HSEsol run on RhGe (Pnma) finished: a = 5.628 Å, b = 3.206 Å, lattice constant c = 6.418 Å [experimental value: a = 5.7, b = 3.25, c = 6.48 Å (diffraction, on the paper's own axes)]
HSE06 run on Pb2V3O18Se5 (Pnma) finished: a = 17.319 Å, b = 10.759 Å, lattice constant c = 9.102 Å [experimental value: a = 17.013, b = 10.71, c = 9.059 Å (293 K, diffraction, on the paper's own axes)]